{"compound": "Ba2HfO4", "space_group": "I4/mmm", "method": "optB88-vdW", "average volume per atom [A^3/atom]": 17}
{"compound": "Sn4S5Se3", "space_group": "Cm", "system": "-1.5% biaxial strain in the (100) plane", "method": "PET-OMAD-S (machine-learned potential)", "average volume per atom [A^3/atom]": 24}
{"compound": "GaO3Sc", "space_group": "R3m", "method": "SevenNet-0 (machine-learned potential)", "average volume per atom [A^3/atom]": 12}
{"compound": "Bi3GeSbTe7", "space_group": "P3m1", "system": "pressurized to 2 GPa", "method": "rev-vdW-DF2", "average volume per atom [A^3/atom]": 31}
{"compound": "Co7Cu", "space_group": "Cmm2", "method": "PBE", "average volume per atom [A^3/atom]": 11}
{"compound": "NiPt", "space_group": "P-6m2", "method": "PBEsol", "average volume per atom [A^3/atom]": 13}
{"compound": "GePbCSn", "space_group": "P3m1", "method": "PET-OMat-S (machine-learned potential)", "average volume per atom [A^3/atom]": 23}
{"compound": "cubic perovskite NbO3Sr", "method": "PET-OMAD-S (machine-learned potential)", "average volume per atom [A^3/atom]": 13, "experiment": "NbO3Sr (Pnma): volume = 13.07 Å³/atom (diffraction)"}